According to SCAN+rVV10, KAlTe2 (P42/m, tetragonal) has a V/N of 46.5 Å³ per atom.

At the MACE-MPA-0 (machine-learned potential) level, Ti2Nb2Ge3 (R-3m, rhombohedral) (remark: doubtful: it relaxed to a cell whose proportions differ from the given one's by over 8%; without LO-TO splitting) shows a highest optical phonon frequency at Γ of 255 1/cm.

According to HSE06, AgZn2GaO4 (I-42m, tetragonal) (under 8 GPa) has a unit-cell parameter a of 4.814 Å, a unit-cell edge length c of 8.334 Å, a density ρ of 6.404 g/cc, a mean nearest-neighbour (NN) spacing of 1.918 Å, a shortest O–X distance (X in the first shell) of 1.826 Å and a d_max from O to its first coordination shell of 1.968 Å.

According to PET-OMat-S (machine-learned potential), CaSnCl6 (R-3) has a bulk modulus B of 16 GPa.

According to r2SCAN, SrHgAs (P-6m2) has a density of states within about 0.2 eV of the Fermi energy of 0.663 states/eV per atom and an average band velocity magnitude at E_F of 4.786 10⁵ m/s.

At the r2SCAN level, Ga4AlInN6 (Cmmm, orthorhombic) shows a frequency of the lowest Γ-point optical mode (negative values denote imaginary frequencies) of 122.5 1/cm.

At the OFR2 level, Cr2B3 (Cmcm) (+2.4% shear strain between [100] and [001]) shows a density of states within about 0.2 eV of the Fermi energy of 0.624 states/eV per atom.

At the PET-OMat-S (machine-learned potential) level, YRh2P2 (P4/nmm, tetragonal) (uniaxially strained by +1% along [001]) shows a V/N of 16.1 Å³ per atom.

At the HSE06 level, Pd2AuSn (P4/mmm, tetragonal) (remark: doubtful: it relaxed to a cell whose proportions differ from the given one's by over 8%; without LO-TO splitting) shows a highest optical phonon frequency at Γ of 171 1/cm.

At the PBEsol level, WSb2 (I4/mcm) shows an E_form of 0.27 eV atom⁻¹.

At the HSE12 level, Hf2N2Se (P-3m1) shows a calculated band gap E_g of 1.67 eV.

According to rev-vdW-DF2, TaW3Se8 (Imm2, orthorhombic) has a density of states within about 0.4 eV of the Fermi energy of 0.308 states/eV per atom.

According to HSE06+D3, C6H16CoN10O8 (P-1, triclinic) ((001) plane strained biaxially by +1.2%) has a total magnetic moment per atom of 0.07 Bohr magnetons per atom.

According to PBEsol, Fe2Pt3Al (Cmmm) (spins ferromagnetic) has a unit-cell parameter a of 3.879 Å, a b of 11.65 Å, a unit-cell edge length c of 7.248 Å, a density ρ of 14.68 g/cc and a mean nearest-neighbour (NN) spacing of 2.627 Å.

When C2H5NO2 (P21) at ambient pressure is measured, the volume is 7.74 Å³/atom (100 K, diffraction). According to r2SCAN+rVV10, C2H5NO2 (P21, monoclinic) (under 4 GPa) has a V/N of 6.6 Å³ per atom.

At the r2SCAN+SOC level, Cu2Ga3Sn (Cmmm, orthorhombic) shows a density of states within about 0.2 eV of the Fermi energy of 0.369 states/eV per atom.

Experiment gives Co2FeSi (Fm-3m) a formation enthalpy of -154 kJ/mol (powder, 298 K, high-temperature direct synthesis calorimetry). At the PBEsol level, Co2FeSi (Pm-3m) shows an E_form of -0.36 eV atom⁻¹.

Experimentally, ZrSiO4 (I41/amd) has a volume of 10.90 Å³/atom (diffraction). According to SevenNet-l3i5 (machine-learned potential), ZrSiO4 (zirconium(IV) silicate) (R-3m, rhombohedral) has a V/N of 9.6 Å³ per atom.

According to PBEsol, Ta2RuN3 (P-6, hexagonal) has a density of states within about 0.2 eV of the Fermi energy of 0.639 states/eV per atom.

When CF4 (C2/c) at ambient pressure is measured, the volume is 13.32 Å³/atom (diffraction). According to vdW-DF2, CF4 (perfluoromethane) (C2/c, monoclinic) (under 2 GPa) has a V/N of 11.1 Å³ per atom.

At the PBEsol level, Ta4Nb5 (I4/mmm, tetragonal) shows a V/N of 17.6 Å³ per atom.

At the r2SCAN level, Y3SiN (Pm-3m, cubic) shows an arithmetic mean of the Voigt and Reuss shear moduli of 68.32 GPa, an E_VRH of 167.2 GPa, an elastic modulus C11 of 213.1 GPa, an elastic modulus C12 of 44.93 GPa, an elastic modulus C44 of 59.44 GPa and a Poisson's ratio ν_H in the Hill approximation of 0.224.

At the PET-OMAD-S (machine-learned potential) level, CsAlTe2 (Ama2, orthorhombic) shows a bulk modulus B of 6 GPa.

According to HSE06, Ti2TaV3C4 (P-3m1, trigonal) (under 4 GPa) has a calculated band gap E_g of 0.00 eV.